Computed values

## trigonal TeP<sub>2</sub>O<sub>6</sub>F<sub>2</sub> in P-3, (0001) plane strained biaxially by +2%
optPBE-vdW results
elastic strain energy: 1.294 meV atom⁻¹
average in-plane normal stress (+ tensile, − compressive): 0.913 GPa

## orthorhombic W<sub>5</sub>Nb<sub>7</sub> in Cmmm
r2SCAN results
electronic density of states near the Fermi level (within about 0.4 eV): 0.825 states/eV per atom

## Sc4FeZnAlGa in R3m
PBEsol results
E<sub>f</sub>: -0.4 eV atom⁻¹

## cubic PdCoAs in F-43m
HSE06 results
remark: doubtful: it includes the strain energy of another functional's geometry
relative energy vs. the P4/nmm polymorph: 274.7 meV atom⁻¹

## monoclinic benzene (C6H6) in P21/c, -3% biaxial strain in the (001) plane
r2SCAN+D3(BJ)-ATM results
remark: doubtful
hole effective mass (harmonic mean over directions): 2.225 mₑ

## tetragonal NiTa<sub>7</sub> in I4/mmm
r2SCAN results
average volume per atom: 17 Å^3/atom

## tetragonal FeRb<sub>2</sub>Br<sub>5</sub> in I4mm
PBE0-1/3 results
remark: not the ground state
calculated band-gap energy: 4.1 eV

## SrCaPb2Se4 in Imma
HSE06 results
density ρ: 6.104 g/cm^3
mean nearest-neighbour (NN) spacing: 3.052 Å
cell length a: 8.701 Å
lattice constant b: 8.715 Å
lattice constant c: 12.31 Å
⟨d<sub>NN</sub>⟩ (Se site, 6-fold coordination): 3.079 Å

## Sc5Ag4Cd in P4/mmm
HSE06 results
compression modulus: 80 GPa

## monoclinic Pt<sub>5</sub>S in C2/m
mBEEF results
electronic density of states near the Fermi level (within about 0.2 eV): 0.775 states/eV per atom

## triclinic PdO<sub>2</sub>F<sub>2</sub> in P-1, (100) plane strained biaxially by +0.8%
r2SCAN+D3(BJ) results
d<sub>max</sub> from O to its first coordination shell: 1.292 Å
out-of-plane strain normal to (100): -0.946 %

## hexagonal K<sub>6</sub>AsBi in P-6m2, (10-10) plane strained biaxially by -1%
HSE06 results
average volume per atom: 41 Å^3/atom

## rhombohedral BiRbS<sub>2</sub> in R-3m
PBEsol results
compression modulus: 42 GPa

## tetragonal C<sub>4</sub>H<sub>12</sub>Cl<sub>2</sub>CoN<sub>20</sub> in P4nc, pressure: 16 GPa
PBEsol results
conduction-band effective mass: 0.98 mₑ

## hexagonal ordered TiTe<sub>0.5</sub>Se<sub>0.5</sub> in P-6m2
SevenNet-l3i5 (machine-learned potential) results
remark: without LO-TO splitting
ω<sub>max</sub>(Γ): 217 cm^-1

## triclinic C<sub>5</sub>H<sub>13</sub>N<sub>3</sub>O<sub>3</sub> in P-1
HSE06+D3(BJ) results
average volume per atom: 9 Å^3/atom
measured: volume = 9.02 Å³/atom (120 K, diffraction)